| formula | space group | method | result | experimental value |
|---|---|---|---|---|
| Ga4AlAs5 | Cm | HSE06@PBE | calculated band-gap energy 1.41 eV | Al0.2Ga0.8As (alloy, F-43m): band gap 1.76 eV (film, low temperature, -400 mV bias, photocurrent onset) |
| KSbO3 | R-3 | MACE-MPA-0 (machine-learned potential) | volume 16.0 Å³/atom | volume 15.11 Å³/atom (diffraction) |